First-principles data

* CrHgBaF4 (I-4m2): r²SCAN+U maximum magnetic moment on an individual atom 2.81 Bohr magnetons, spontaneous magnetization 0.00 T
* Mo2NiK2O8 (Cmce): r²SCAN+U maximum magnetic moment on an individual atom 1.69 Bohr magnetons, spontaneous magnetization 0.00 T, energetic preference for ferromagnetism over the lowest-lying alternative ordering -3 meV per magnetic atom
* MoMn2N3 (P6_3/mmc): r2SCAN maximum magnetic moment on an individual atom 3.41 Bohr magnetons, spontaneous magnetization 0.00 T, absolute spin polarisation at the Fermi level 0.0 %, energetic preference for ferromagnetism over the lowest-lying alternative ordering -197 meV per magnetic atom
* VCsCl2F (C2/m): r²SCAN+rVV10 maximum magnetic moment on an individual atom 2.13 Bohr magnetons, spontaneous magnetization 0.00 T, energetic preference for ferromagnetism over the lowest-lying alternative ordering -142 meV per magnetic atom
* LiNi4O5 (C2/m): r²SCAN+U maximum magnetic moment on an individual atom 1.67 Bohr magnetons, spontaneous magnetization 0.13 T, absolute spin polarisation at the Fermi level 100 %, energetic preference for ferromagnetism over the lowest-lying alternative ordering -39 meV per magnetic atom
* Cr7Li17O24 (P1): r2SCAN (remark: the magnetic order is undecided) maximum magnetic moment on an individual atom 1.65 Bohr magnetons, spontaneous magnetization 0.32 T
* CoSr2Si2O7 (P4_2/mnm): r²SCAN+U maximum magnetic moment on an individual atom 2.51 Bohr magnetons, spontaneous magnetization 0.00 T, energetic preference for ferromagnetism over the lowest-lying alternative ordering -4 meV per magnetic atom [lab value: CoSr2Si2O7 (P-421m): ordered moment = 2.94 μB (single crystal, for Co, 2.3 K, single-crystal neutron diffraction), saturation moment per atom = 0.2917 μB (single crystal, in a saturating field, 2 K, high-field magnetization up to 32 T)]
* OsNaO3 (Fd-3m): r2SCAN maximum magnetic moment on an individual atom 1.13 Bohr magnetons, spontaneous magnetization 0.00 T, energetic preference for ferromagnetism over the lowest-lying alternative ordering -209 meV per magnetic atom [lab value: OsNaO3 (perovskite, Pnma): ordered moment = 1 μB (for Os)]